Simulation summary

At the r²SCAN level, BiCsGeS4 [P2_1/c] shows a ΔEf of -0.78 eV/atom. At the vdW-DF2 level, GaMo4S8 [F-43m] shows a ΔEf of -0.83 eV/atom. At the PBE0 level, wurtzite CdS [P6_3mc] (using the r2SCAN-rVV10 relaxed structure) shows a calculated direct gap Eg^dir of 2.87 eV. Experiment gives it a band gap of 2.4 eV (greenockite). At the BLYP level, the barium samarium zinc oxide BaSm2ZnO5 [Pnma] shows a high-frequency relative permittivity of 4.51. According to GGA-PBEsol, cubic Laves phase Ir2Ho has a ΔEf of -0.81 eV/atom. According to r²SCAN, LiMgVO4 [Cmcm] has an a-axis lattice constant of 5.624 Å, a unit-cell edge length b of 8.571 Å and a lattice parameter c of 6.216 Å. Measurements on LiMgVO4 (Cmcm) find a = 5.628, b = 8.612, c = 6.238 Å (293 K, diffraction, on the paper's own axes). At the MS2 level, Tl2Cd2S3O12 [P2_13] shows an a-axis lattice constant of 10.398 Å. Measurements on it find a = 10.385 Å (langbeinite). According to r²SCAN+D4, the nickel oxide NiO [Fm-3m] has an isotropic modulus of rigidity of 102 GPa, a Young's modulus (isotropic average) of 266 GPa, a ν_iso of 0.302, an elastic stiffness c11 of 414 GPa, an elastic stiffness c12 of 129 GPa and an elastic stiffness c13 of 129 GPa. When it is measured, the shear modulus is 90.8 GPa (at 298 K, from the elastic constants), the Young's modulus is 220 GPa (298 K, fully dense), the Poisson's ratio is 0.28 (single crystal, 298 K), the C11 is 271 GPa (298 K, ultrasonic) and the C12 is 125 GPa.